First-principles data

At the r2SCAN+U level, double perovskite TiCoLa2O6 shows a largest atomic moment of 2.61 μB, a magnetisation of 0.00 T and a lead of parallel spins over the best other order of -4 meV per magnetic atom. In experiments on it, the ordered moment is 2.88 μB (for Co, 1.5 K, neutron powder diffraction). According to r²SCAN, Gd3C2F (space group P-3m1) (remark: the magnetic order is undecided) has a largest atomic moment of 6.99 μB, a magnetisation of 2.36 T, a size of the spin polarisation at Fermi level of 100 % and a lead of parallel spins over the best other order of -6 meV per magnetic atom. According to r²SCAN, CsTlAgF6 (space group I-4m2) has a largest atomic moment of 0.54 μB, a magnetisation of 0.00 T and a lead of parallel spins over the best other order of -16 meV per magnetic atom. According to GGA-PBEsol, Ir2Os3ReO12 (space group P2/m) (remark: the magnetic order is undecided) has a largest atomic moment of 0.46 μB, a magnetisation of 0.07 T, a size of the spin polarisation at Fermi level of 11 % and a lead of parallel spins over the best other order of 1 meV per magnetic atom. At the r2SCAN+rVV10 level, OsCl4 (osmium tetrachloride) (space group I4/mmm) shows a largest atomic moment of 1.64 μB, a magnetisation of 0.00 T, a size of the spin polarisation at Fermi level of 0.0 % and a lead of parallel spins over the best other order of -25.2 meV per magnetic atom. At the r²SCAN level, RuMnSr2O6 (space group P4/mmm) shows a largest atomic moment of 2.82 μB, a magnetisation of 0.00 T, a size of the spin polarisation at Fermi level of 0.0 % and a lead of parallel spins over the best other order of -46 meV per magnetic atom. According to PBE+U, CrMnAsO6 (space group P4_2nm) has a largest atomic moment of 2.63 μB, a magnetisation of 0.00 T and a lead of parallel spins over the best other order of -9 meV per magnetic atom. According to r²SCAN, BaCuF4 (space group R-3) has a largest atomic moment of 0.76 μB, a magnetisation of 0.12 T and a lead of parallel spins over the best other order of 13 meV per magnetic atom. At the r2SCAN+U level, Li3Ni2AlO6 (space group C2/m) shows a largest atomic moment of 0.98 μB, a magnetisation of 0.00 T and a lead of parallel spins over the best other order of -6 meV per magnetic atom. According to r²SCAN, YFe2O4 (space group R-3m) has a largest atomic moment of 3.55 μB, a magnetisation of 0.00 T and a size of the spin polarisation at Fermi level of 0.0 %. At the r2SCAN+U level, K2CuMnF6 (space group P4/mbm) shows a largest atomic moment of 4.18 μB, a magnetisation of 0.33 T and a lead of parallel spins over the best other order of -67 meV per magnetic atom. At the r²SCAN level, PaTiAs (space group P4/nmm) (remark: the magnetic order is undecided) shows a largest atomic moment of 0.49 μB, a magnetisation of 0.23 T, a size of the spin polarisation at Fermi level of 24 % and a lead of parallel spins over the best other order of 1 meV per magnetic atom. According to r²SCAN, TiYGe (space group P4/nmm) has a largest atomic moment of 0.75 μB, a magnetisation of 0.09 T, a size of the spin polarisation at Fermi level of 35 % and a lead of parallel spins over the best other order of 34 meV per magnetic atom. According to r2SCAN+rVV10, trirutile MoCr2O6 has a largest atomic moment of 2.29 μB, a magnetisation of 0.00 T and a lead of parallel spins over the best other order of -32 meV per magnetic atom. According to r2SCAN+U, CrLi2Cl4 (space group Cmmm) has a largest atomic moment of 3.47 μB, a magnetisation of 0.00 T and a lead of parallel spins over the best other order of -10 meV per magnetic atom. At the r2SCAN+U level, MnSO4 (manganese sulphate) (space group Fdd2) shows a largest atomic moment of 4.24 μB, a magnetisation of 0.00 T and a lead of parallel spins over the best other order of -6.4 meV per magnetic atom. Measurements on MnSO4 (orthorhombic, Cmcm) find an ordered moment of 4.8 μB (for Mn, 4.2 K). According to r²SCAN, ZnCo2Y2 (space group Immm) has a largest atomic moment of 1.43 μB, a magnetisation of 0.26 T, a size of the spin polarisation at Fermi level of 16 % and a lead of parallel spins over the best other order of 24 meV per magnetic atom. At the r²SCAN level, OsMn2 (space group I4/mmm) shows a largest atomic moment of 3.44 μB, a magnetisation of 0.00 T, a size of the spin polarisation at Fermi level of 0.0 % and a lead of parallel spins over the best other order of -267 meV per magnetic atom. According to r2SCAN+rVV10, GdSiTe3 (space group R-3) has a largest atomic moment of 7.05 μB, a magnetisation of 0.00 T and a lead of parallel spins over the best other order of -0.6 meV per magnetic atom. According to r2SCAN+U, Sr2CoFeO6 (space group I4/mmm) has a largest atomic moment of 3.29 μB, a magnetisation of 0.72 T and a size of the spin polarisation at Fermi level of 65 %. Experimentally, SrFe0.5Co0.5O3 (alloy, Pm-3m) has a saturation moment per atom of 0.604 μB. According to r²SCAN, CrYB4 (space group Cmmm) has a largest atomic moment of 1.68 μB, a magnetisation of 0.00 T, a size of the spin polarisation at Fermi level of 0.0 % and a lead of parallel spins over the best other order of -235 meV per magnetic atom. According to r2SCAN+rVV10, VU3Sb5 (space group P6_3/mcm) has a largest atomic moment of 2.45 μB, a magnetisation of 0.51 T, a size of the spin polarisation at Fermi level of 68 % and a lead of parallel spins over the best other order of 9 meV per magnetic atom. At the r²SCAN level, NiPaSi (space group P6_3/mmc) shows a largest atomic moment of 0.35 μB, a magnetisation of 0.16 T, a size of the spin polarisation at Fermi level of 23 % and a lead of parallel spins over the best other order of 13.6 meV per magnetic atom. According to GGA-PBE, HfOsIrSn (space group F-43m) has a largest atomic moment of 0.36 μB, a magnetisation of 0.13 T, a size of the spin polarisation at Fermi level of 5 % and a lead of parallel spins over the best other order of 8.3 meV per magnetic atom. According to r²SCAN, KFeSe2 (space group C2/c) has a largest atomic moment of 3.33 μB and a magnetisation of 0.00 T. As measured, it has an ordered moment of 3 μB (powder, for Fe, neutron diffraction). According to r²SCAN, SnFe2S4 (space group I4) has a largest atomic moment of 3.25 μB, a magnetisation of 0.00 T and a lead of parallel spins over the best other order of -581 meV per magnetic atom. According to r²SCAN, RuFeLiI6 (space group P312) has a largest atomic moment of 3.80 μB and a magnetisation of 0.00 T. According to r²SCAN, LiO2 (lithium superoxide) (space group Pnma) has a largest atomic moment of 0.34 μB, a magnetisation of 0.43 T, a size of the spin polarisation at Fermi level of 100 % and a lead of parallel spins over the best other order of 7 meV per magnetic atom. At the r²SCAN level, VBN2 (space group C2/m) shows a largest atomic moment of 1.48 μB and a magnetisation of 0.00 T. According to r²SCAN, K2PtBi (space group Amm2) has a largest atomic moment of 0.10 μB, a magnetisation of 0.03 T, a size of the spin polarisation at Fermi level of 54 % and a lead of parallel spins over the best other order of 5 meV per magnetic atom. According to HSE06+D3, VNBr2 (space group C2/m) has a largest atomic moment of 1.98 μB, a magnetisation of 0.00 T and a lead of parallel spins over the best other order of -76 meV per magnetic atom. At the r²SCAN level, VMn2F6 (space group P-31m) shows a largest atomic moment of 4.23 μB, a magnetisation of 0.73 T and a lead of parallel spins over the best other order of -17.5 meV per magnetic atom.